Simulation summary

cubic MgScIr₄ (F4̄3m) was studied in DFT-HSE06, where its average volume per atom equals 16.3 Å³/atom.

As measured, CuCrO2 (R-3m) has an ordered moment of 2.8 μB (single crystal, for Cr, 5 K, neutron diffraction). Within DD-PBE0, CuCrO2 (P63/mmc) (spins up-up-down-down) is found to have a maximum local spin moment of 2.860 μ_B.

Within PBEsol+D3(BJ), Na2InBiI6 (R3) (-1% biaxial strain in the (0001) plane) is found to have a calculated minimum direct energy gap of 1.650 eV.

orthorhombic Ni₅Ag₃ (Fmmm) was studied in DFT-PBEsol, where its average volume per atom equals 12.7 Å³/atom.

Within DD-RSH-CAM, rhombohedral ZnSnBr₆ (R3̄) is found to have a calculated VBM–CBM gap of 2.19 eV.

Experiment gives YbNiIn2 (Cmcm) a = 4.307, b = 10.33, c = 7.581 Å (diffraction, on the paper's own axes). Within DFT-r2SCAN, orthorhombic YbNiIn₂ (Cmcm) is found to have an a-axis lattice constant of 4.280 Å, a length of lattice vector b of 10.28 Å, a c-axis lattice parameter of 7.533 Å, a crystal density of 9.244 g/cm^3, a mean nearest-neighbour distance of 2.714 Å and a d_min(In–first shell) of 2.657 Å.

rhombohedral SiNH₆F (R3m) was studied in HSE06+D3, where its calculated VBM–CBM gap equals 6.64 eV.

Within DFT-PBEsol, orthorhombic Na₂PdS₂ (Cmc2₁) is found to have a calculated VBM–CBM gap of 0.92 eV.

Within DFT-r2SCAN, orthorhombic Sc₆AlGaO₂ (Fmmm) is found to have a maximum distance from Ga to its first-shell neighbors of 3.283 Å.

Within DFT-PBEsol, cubic Hf₃Cu (Pm3̄m) is found to have a formation energy per atom of 0.08 eV atom⁻¹.

Within DFT-r2SCAN, tetragonal Mg₂AgAlSe₄ (I4̄2m) is found to have an average volume per atom of 25.5 Å³/atom.

rhombohedral Mg₂LuTaO₆ (R3) was studied in MACE-MPA-0 (machine-learned potential), where its wavenumber of the lowest-lying optical phonon at the Brillouin zone centre (negative if imaginary) equals 134.2 cm⁻¹.